According to HSE06@PBE, ordered In0.5Ga0.5N(100) (Pmn21, No. 31) (8.5 Å film) has a theoretical bandgap energy of 1.69 eV. Measurements on In0.5Ga0.5N (alloy, wurtzite, P63mc) find a band gap of 1.75 eV (film, 295 K, optical absorption).

According to HSE06@PBE, a slab model of the (101) surface of ZnGa2S4 (about 9 Å thick (on the ordered crystal's own axes), with O for the outermost S) has a theoretical bandgap energy of 3.75 eV.

At the PBEsol level, Ga5AlN6(10-10) (P31m, No. 157) (4.8 Å film) shows a theoretical bandgap energy of 1.41 eV.

According to PBEsol, Sr2Ca2Bi2O(100) (Imm2, No. 44) (4.8 Å film) has a theoretical bandgap energy of 0.61 eV.

At the HSE06@PBE level, cubic double perovskite Ba2YTaO6(110) (6.0 Å film) shows a theoretical bandgap energy of 3.58 eV. As measured, bulk Ba2YTaO6 (Fm-3m) has a band gap of 4.6 eV (powder, diffuse reflectance).

At the GW (G0W0 from PBE) level, ordered Na0.75Li0.25H (Pm-3m, No. 221) shows a theoretical bandgap energy of 5.72 eV.

At the SCAN level, chalcopyrite CuGaSe2(110) (11.9 Å film) shows a theoretical bandgap energy of 1.17 eV. Measurements on bulk CuGaSe2 (chalcopyrite, I-42d) find a band gap of 1.65 eV (direct).

At the HSE06 level, a freestanding sheet of H4MgMnO4 (remark: not the ground state) shows a theoretical bandgap energy of 1.90 eV.

At the PBE level, Al3P2As(100) (I-4m2, No. 119) (3.9 Å film) shows a theoretical bandgap energy of 2.06 eV.

At the HSEsol level, InScGa2Al2N6 (Cm) shows a theoretical bandgap energy of 2.99 eV.

At the HSE06 level, the (100) surface of GaAl4As5 (I-4) (18.0 Å film) shows a theoretical bandgap energy of 1.22 eV.

At the PBE level, PbGeO4(010) (Cmmm, No. 65) (13.7 Å film) (remark: doubtful: the gap is so narrow that the bands may be crossed or inverted) shows a theoretical bandgap energy of 0.07 eV.

At the PBE level, BaPbBiSbS6 (Cm) shows a theoretical bandgap energy of 0.00 eV.

At the PBEsol level, YAlO3(11-20) (R-3c, No. 167) (10.5 Å film) shows a theoretical bandgap energy of 4.08 eV.

At the HSE06@PBE level, rocksalt BaSe(110) (13.9 Å film) shows a theoretical bandgap energy of 2.54 eV. Measurements on bulk BaSe (Fm-3m) find a band gap of 3.6 eV.

According to PBE0@PBE, fluorite CdF2(110) (3.8 Å film) has a theoretical bandgap energy of 6.17 eV. Experimentally, bulk CdF2 (Fm-3m) has a band gap of 8.0 eV (approximate value).

At the r²SCAN+D3(BJ) level, a freestanding sheet of gamma-GaSe (4 layers) shows a theoretical bandgap energy of 1.57 eV. Measurements on GaSe (R3m) find a band gap of 3.0 eV (film, doped, 2 layers, 77 K, Scanning tunnelling spectroscopy).

According to PBE, ordered Zr0.25Ti0.75O2(010) (Cmmm, No. 65) (9.8 Å film) has a theoretical bandgap energy of 1.59 eV.

According to LDA, the (010) surface of MgSiP2 (Pna21) (12.1 Å film) has a theoretical bandgap energy of 1.64 eV. Experiment gives bulk MgSiP2 (chalcopyrite, I-42d) a band gap of 2.03 eV.

According to rSCAN, B1 ScSe has a theoretical bandgap energy of 0.00 eV.

At the PBEsol level, the (11-20) surface of LaAgO2 (R-3m) (7.6 Å film) shows a theoretical bandgap energy of 2.52 eV.

According to PBE, In2GaAl2Sb5 (R3m) has a theoretical bandgap energy of 0.00 eV.

At the HSE06@PBE level, the (11-20) surface of rhombohedral CsGeCl3 (R3m) (3.9 Å film) shows a theoretical bandgap energy of 4.35 eV.

According to LDA, rocksalt TaC(001) (11.1 Å film) has a theoretical bandgap energy of 0.00 eV.